At the PBEsol+DMFT at 600 K, paramagnetic level, rhombohedral manganese metatitanate [R3c] shows a largest instantaneous local moment along one axis by DMFT of 4.84 μB and a paramagnet's largest lasting local moment along one axis by DMFT of 4.82 μB. At the r²SCAN+DMFT at 600 K, paramagnetic level, monoclinic MnCuO$_2$ [C2/m] shows a largest instantaneous local moment along one axis by DMFT of 3.96 μB, a paramagnet's largest lasting local moment along one axis by DMFT of 3.90 μB and a gap of the paramagnet by DMFT of 1.6 eV. At the PBEsol+DMFT at 600 K, paramagnetic level, rhombohedral WMn$_3$O$_6$ [R-3] shows a largest instantaneous local moment along one axis by DMFT of 4.85 μB, a paramagnet's largest lasting local moment along one axis by DMFT of 4.83 μB and a gap of the paramagnet by DMFT of 2.88 eV. In the lab, Sr2NiMoO6 (I4/m) shows a band gap of 2.1 eV (nanostructure, optical absorption). At the PBEsol+DMFT at 600 K, paramagnetic level, tetragonal strontium nickel molybdate shows a largest instantaneous local moment along one axis by DMFT of 1.89 μB, a paramagnet's largest lasting local moment along one axis by DMFT of 1.84 μB and a gap of the paramagnet by DMFT of 2.04 eV. According to PBEsol+DMFT at 600 K, paramagnetic, tetragonal CrPdSbO$_6$ [P4$_2$nm] has a largest instantaneous local moment along one axis by DMFT of 3.07 μB, a paramagnet's largest lasting local moment along one axis by DMFT of 2.91 μB and a gap of the paramagnet by DMFT of 1.56 eV. According to PBEsol+DMFT at 600 K, paramagnetic, trigonal CrCaLiF$_6$ [P-31c] has a largest instantaneous local moment along one axis by DMFT of 3.02 μB and a paramagnet's largest lasting local moment along one axis by DMFT of 2.93 μB. According to PBEsol+DMFT at 600 K, paramagnetic, monoclinic V$_3$BaO$_8$ [P2$_1$/m] has a largest instantaneous local moment along one axis by DMFT of 1.60 μB, a paramagnet's largest lasting local moment along one axis by DMFT of 0.95 μB and a gap of the paramagnet by DMFT of 0.93 eV. According to PBEsol+DMFT at 600 K, paramagnetic, ζ-Mn2N [Pbcn] has a largest instantaneous local moment along one axis by DMFT of 3.87 μB, a paramagnet's largest lasting local moment along one axis by DMFT of 3.70 μB and a paramagnet's gap by DMFT of 0.0 eV. At the r²SCAN+DMFT at 600 K, paramagnetic level, rhombohedral Ni$_4$BiO$_8$ [R-3m] shows a largest instantaneous local moment along one axis by DMFT of 1.82 μB, a paramagnet's largest lasting local moment along one axis by DMFT of 1.75 μB and a paramagnet's gap by DMFT of 0.0 eV. According to PBEsol+DMFT at 600 K, paramagnetic, SrPbMnS4 [Fdd2] has a largest instantaneous local moment along one axis by DMFT of 4.74 μB, a paramagnet's largest lasting local moment along one axis by DMFT of 4.71 μB and a gap of the paramagnet by DMFT of 1.31 eV. At the PBEsol+DMFT at 600 K, paramagnetic level, Mg2VO3 [P-3m1] shows a largest instantaneous local moment along one axis by DMFT of 2.96 μB and a paramagnet's largest lasting local moment along one axis by DMFT of 2.88 μB. According to PBEsol+DMFT at 600 K, paramagnetic, monoclinic Mn$_3$Mg$_2$O$_8$ [C2/m] has a largest instantaneous local moment along one axis by DMFT of 3.16 μB, a paramagnet's largest lasting local moment along one axis by DMFT of 2.96 μB and a gap of the paramagnet by DMFT of 2.19 eV. At the r²SCAN+DMFT at 600 K, paramagnetic level, rhombohedral RuMg$_3$O$_6$ [R-3] shows a largest instantaneous local moment along one axis by DMFT of 2.43 μB, a paramagnet's largest lasting local moment along one axis by DMFT of 2.00 μB and a gap of the paramagnet by DMFT of 0.0 eV. At the r²SCAN+DMFT at 600 K, paramagnetic level, triclinic Ti$_2$CrO$_5$ [P-1] shows a largest instantaneous local moment along one axis by DMFT of 3.02 μB, a paramagnet's largest lasting local moment along one axis by DMFT of 2.89 μB and a gap of the paramagnet by DMFT of 1.38 eV. According to PBEsol+DMFT at 600 K, paramagnetic, KCrF6 [R-3] has a largest instantaneous local moment along one axis by DMFT of 1.65 μB, a paramagnet's largest lasting local moment along one axis by DMFT of 0.98 μB and a gap of the paramagnet by DMFT of 0.0 eV. According to PBEsol+DMFT at 600 K, paramagnetic, LiMn2N3 [Cmc21] has a largest instantaneous local moment along one axis by DMFT of 2.61 μB, a paramagnet's largest lasting local moment along one axis by DMFT of 1.90 μB and a paramagnet's gap by DMFT of 0.0 eV. At the r²SCAN+DMFT at 600 K, paramagnetic level, trigonal Ru$_2$Sr$_4$O$_9$ [P321] shows a largest instantaneous local moment along one axis by DMFT of 2.60 μB and a paramagnet's largest lasting local moment along one axis by DMFT of 2.26 μB. According to r²SCAN+DMFT at 600 K, paramagnetic, trigonal MnMg$_2$F$_6$ [P-31m] has a largest instantaneous local moment along one axis by DMFT of 4.94 μB, a paramagnet's largest lasting local moment along one axis by DMFT of 4.93 μB and a gap of the paramagnet by DMFT of 7.2 eV. Experiment gives LiNiO2 (R-3m) a band gap of 0.4 eV (powder). According to r²SCAN+DMFT at 600 K, paramagnetic, monoclinic lithium nickel dioxide [C2/m] has a largest instantaneous local moment along one axis by DMFT of 1.31 μB, a paramagnet's largest lasting local moment along one axis by DMFT of 0.95 μB and a gap of the paramagnet by DMFT of 0.0 eV. According to PBEsol+DMFT at 600 K, paramagnetic, Ca3Co2O7 [Cmc21] has a largest instantaneous local moment along one axis by DMFT of 1.63 μB, a paramagnet's largest lasting local moment along one axis by DMFT of 1.04 μB and a gap of the paramagnet by DMFT of 0.0 eV. According to PBEsol+DMFT at 600 K, paramagnetic, pyrochlore In$_2$Mn$_2$O$_7$ has a largest instantaneous local moment along one axis by DMFT of 3.18 μB, a paramagnet's largest lasting local moment along one axis by DMFT of 2.97 μB and a gap of the paramagnet by DMFT of 2.16 eV. At the PBEsol+DMFT at 600 K, paramagnetic level, triclinic SnMnF$_4$ [P-1] shows a largest instantaneous local moment along one axis by DMFT of 4.93 μB, a paramagnet's largest lasting local moment along one axis by DMFT of 4.92 μB and a gap of the paramagnet by DMFT of 4.57 eV. At the PBEsol+DMFT at 600 K, paramagnetic level, cubic quadruple perovskite Mn$_7$SrO$_{12}$ shows a largest instantaneous local moment along one axis by DMFT of 4.03 μB, a paramagnet's largest lasting local moment along one axis by DMFT of 3.95 μB and a paramagnet's gap by DMFT of 0.0 eV. According to r²SCAN+DMFT at 600 K, paramagnetic, monoclinic VMg$_5$O$_6$ [C2/m] has a largest instantaneous local moment along one axis by DMFT of 2.99 μB, a paramagnet's largest lasting local moment along one axis by DMFT of 2.93 μB and a gap of the paramagnet by DMFT of 3.6 eV.